Calculations on Na3GdH6 (P21/c) with r²SCAN+rVV10 yield a density of 2.61 g/cm³, an energy above competing phases of 192 meV/atom and a cohesive energy of 2.44 eV/atom. Calculations on Na2GeP2Se6 (C2/m) with r²SCAN+rVV10 yield a magnetic moment of 0.00 μB per atom. Measurements on Bi2Br9Cs3 (P-3m1) find a volume of 38.79 Å³/atom (diffraction). Calculations on vacancy-ordered layered perovskite Bi₂Br₉Cs₃ with DFT-PBE yield a volume of 42.2 Å³ per atom. With DFT (r2SCAN), we obtain for B₂C₃Th₇ (#6) a density of 10.66 g/cm³, an energy above competing phases of 18 meV/atom, a cohesive energy of 6.75 eV/atom and a states at Fermi level of 0.76 per eV per atom. With DFT (r2SCAN), we obtain for LaNO₂Th (#156) a volume of 16.2 Å³ per atom. With hybrid DFT (HSE06), we obtain for elpasolite Rb2NaAlF6 (Fm-3m) a computed least direct gap of 9.63 eV. With hybrid DFT (HSE06), we obtain for LiCuSe (P4/nmm) a computed least direct gap of 2.02 eV. Calculations on Fe6Al2C (Fm-3m) with DFT (r2SCAN) yield a density of 6.42 g/cm³, an energy above competing phases of 136 meV/atom, a cohesive energy of 4.78 eV/atom and a states at Fermi level of 0.59 per eV per atom. Calculations on CsSiTe₃ (#9) with r²SCAN+rVV10 yield a computed band gap of 1.41 eV. Calculations on Cl₈N₂O₄S₅ (#1) with r²SCAN+D3 yield a formation energy of -0.34 eV per atom. With DFT (r2SCAN), we obtain for BeSi₃U₄ (#25) a magnetic moment of 0.00 μB per atom. Calculations on LaPS₄Th₂ (#33) (gap: G0W0, wavelength: 589, thickness: 500) with r²SCAN+rVV10 yield a computed Kane energy of the transition across the least direct gap of 0.17 eV. With r²SCAN+rVV10, we obtain for Cs₂Li₂Se₄Ti (#132) a density of 4.00 g/cm³ and a cohesive energy of 3.79 eV/atom. Calculations on wolframite-type MnMoO4 (P2/c) with hybrid DFT (HSE06) yield a computed band gap of 2.81 eV. Calculations on FeLi₄O₅ (#87) with r²SCAN+U yield a magnetic moment of 0.45 μB per atom. With DFT (r2SCAN), we obtain for Ga₄O₉Sr₃ (#2) a volume of 15.1 Å³ per atom. Calculations on P₂Pt₅ (#15) (NSP calculation) with DFT-PBE yield a density of 15.21 g/cm³, a cohesive energy of 5.21 eV/atom and a states at Fermi level of 0.38 per eV per atom. With DFT (r2SCAN), we obtain for Be₂Ni (#227) a formation energy of -0.30 eV per atom. Calculations on Ca3EuN2H2 (R3m) with DFT (r2SCAN) yield a formation energy of -0.94 eV per atom. With r²SCAN+rVV10, we obtain for AlCu₃S₄ (#215) a volume of 17.7 Å³ per atom. With r²SCAN+rVV10, we obtain for TlAl2SbO6 (C2/m) a bulk modulus of 77 GPa. With DFT (r2SCAN), we obtain for Gd₂Pb (#194) a formation energy of -0.64 eV per atom. Calculations on B₂OsTa₂ (#128) with DFT (r2SCAN) yield a formation energy of -0.71 eV per atom. Calculations on BrF₅RuTl (#11) with r²SCAN+rVV10 yield a volume of 17.0 Å³ per atom.